First-principles data

At the PBE level, NbVS<sub>4</sub> [Cmmm] (biaxial ε<sub>∥</sub> = +3%, (001) plane) shows a longest center-to-vertex distance in the Nb coordination polyhedron of 2.587 angstrom and a strain component in the direction normal to (001) of -1.656 %. According to PBEsol, Al<sub>3</sub>NiRhIr [P3m1] has a volume per atom of 12.9 Å^3/atom. In experiments on ZrSiO4 (zircon, I41/amd), the formation enthalpy is -2033.4 kJ/mol, or -3.5125 eV/atom (298 K). At the TPSS level, zirconium silicate (ZrSiO<sub>4</sub>) [I4<sub>1</sub>md] (remark: doubtful: it includes the strain energy of another functional's geometry) shows a formation enthalpy of -2.92 eV per atom. At the LDA level, Nb<sub>6</sub>C<sub>5</sub>N [C2/m] shows a formation enthalpy of -0.76 eV per atom. In the lab, NbN (hexagonal) shows a density of 8.4 g/cm³. At the PBEsol level, zincblende niobium nitride shows a mass density of 6.756 g cm⁻³, a mean NN distance of 2.044 angstrom, a lattice parameter along the a axis of 4.719 angstrom and an average nearest-neighbor distance at the 4-coordinate Nb site of 2.044 angstrom. At the PBE+U level, CaNi2V2O8 [R-3] shows a maximum local spin moment of 1.770 Bohr magnetons. At the LDA level, ordered Mg<sub>0.5</sub>Cd<sub>0.5</sub>S [P3m1] shows a lattice parameter along the a axis of 4.029 angstrom, a c of 6.506 angstrom, a mass density of 3.646 g cm⁻³, a mean NN distance of 2.443 angstrom, a shortest Cd–neighbor distance in the first coordination shell of 2.483 angstrom and a longest center-to-vertex distance in the Cd coordination polyhedron of 2.494 angstrom. At the MACE-MPA-0 (machine-learned potential) level, LaGdSi<sub>4</sub> [I-4m2] shows a G<sub>H</sub> of 41.93 GPa, an E<sub>VRH</sub> of 108.2 GPa, an elastic stiffness constant C<sub>11</sub> of 112.5 GPa, an elastic stiffness constant C<sub>12</sub> of 71.98 GPa, an elastic stiffness constant C<sub>13</sub> of 65.63 GPa and an elastic stiffness constant C<sub>33</sub> of 147.2 GPa. According to LDA, SnZn<sub>2</sub>GeO<sub>6</sub> [R3] has a volume per atom of 10.1 Å^3/atom. At the PET-OMat-S (machine-learned potential) level, InAg<sub>2</sub>Au [P3m1] shows a G<sub>H</sub> of 13.31 GPa, an E<sub>VRH</sub> of 37.45 GPa, an elastic stiffness constant C<sub>11</sub> of 68.26 GPa, an elastic stiffness constant C<sub>12</sub> of 55.98 GPa, an elastic stiffness constant C<sub>13</sub> of 73.61 GPa and an elastic stiffness constant C<sub>33</sub> of 126.8 GPa. At the PET-OMat-S (machine-learned potential) level, GaVO4 [Cmmm] shows a K<sub>0</sub> of 174 GPa. Measurements on SrZrO3 (Pnma) find a formation enthalpy of -1778.2 kJ/mol, or -3.686 eV/atom (298 K). According to SevenNet-0 (machine-learned potential), strontium zirconate (SrZrO<sub>3</sub>) [P4mm] has a formation enthalpy of -3.23 eV per atom. At the PBE level, Fe<sub>5</sub>B<sub>2</sub>Sn [I4/mcm] shows a mass density of 7.527 g cm⁻³, a mean NN distance of 2.130 angstrom, a lattice parameter along the a axis of 5.511 angstrom, a c of 12.19 angstrom and an average nearest-neighbor distance at the 10-coordinate Sn site of 2.721 angstrom. At the LDA level, ZnMg<sub>2</sub>O<sub>3</sub> [P-3m1] (biaxial ε<sub>∥</sub> = +2.4%, (0001) plane) shows a volume per atom of 9.5 Å^3/atom. According to MACE-MPA-0 (machine-learned potential), MgZnO2 [R-3m] (+1% uniaxial strain along [0001]) has a volume per atom of 10.0 Å^3/atom. According to PBE, SnHf<sub>4</sub>GeSi<sub>2</sub>O<sub>16</sub> [P-4m2] (uniaxial strain ∥ [001]: -0.8%) has a theoretical direct gap E<sub>g</sub>,dir of 3.886 eV. At the PBE+D3(BJ) level, AlB<sub>5</sub>N<sub>6</sub> [R32] (biaxial ε<sub>∥</sub> = -2%, (0001) plane) shows a theoretical bandgap of 3.92 eV. According to SevenNet-0+D3(BJ) (machine-learned potential), aluminum nitride (AlN) [P6<sub>3</sub>/mmc] has a relative energy vs. the wurtzite polymorph of 285.5 meV atom⁻¹. According to PBEsol, HgCdSeTe [R3m] (uniaxial strain ∥ [0001]: -1%) has a lattice parameter along the a axis of 4.486 angstrom, a c of 21.62 angstrom, a mass density of 6.869 g cm⁻³, a mean NN distance of 2.682 angstrom, a shortest Se–neighbor distance in the first coordination shell of 2.624 angstrom and a longest center-to-vertex distance in the Se coordination polyhedron of 2.705 angstrom. According to PBEsol, AlLaPAs [P3m1] (using the InAlPAs cell parameters) (remark: without LO-TO splitting) has a highest-frequency Γ mode without LO–TO splitting of 423 1/cm. According to vdW-DF-cx, ordered Si<sub>0.5</sub>Sn<sub>0.5</sub> [I-4m2] has a near-Fermi-level density of states (DOS, window half-width ≈ 0.2 eV) of 0.393 states/eV per atom and a Fermi-surface average of v<sub>F</sub> of 12.69 10⁵ m/s. According to r2SCAN, Nb<sub>2</sub>TaTiN<sub>4</sub> [P3m1] has a near-Fermi-level density of states (DOS, window half-width ≈ 0.2 eV) of 0.262 states/eV per atom. Experimentally, Ni (Fm-3m) has a C12 of 147.3 GPa (cubic, single crystal, 298 K), a C44 of 124.2 GPa (single crystal, 298 K), an ordered moment of 0.6 μB (for Ni, reduced to saturation at 0 K), a plasma energy of 4.9 eV and a Poisson's ratio of 0.31 (fcc). Experimentally, Ni (Fm-3m) has a product of resistivity and mean free path of 18.3 10⁻¹⁶ Ω m² (film, 295 K, by Fuchs' model, Fuchs-Sondheimer fit of resistivity against thickness). At the LDA level, γ-nickel shows an elastic stiffness constant C<sub>12</sub> of 208.1 GPa, an elastic stiffness constant C<sub>44</sub> of 156.8 GPa, a maximum local spin moment of 0.541 Bohr magnetons, an orientationally averaged unscreened plasma frequency of 7.261 eV, a bulk resistivity × MFP, directional mean of 3.751 10⁻¹⁶ Ω m² and a Voigt-Reuss-Hill Poisson ratio ν<sub>VRH</sub> of 0.306. According to optB86b-vdW, Ta2NbSi6 [C222] (+1.6% biaxial strain in the (100) plane) has a theoretical bandgap of 0.00 eV.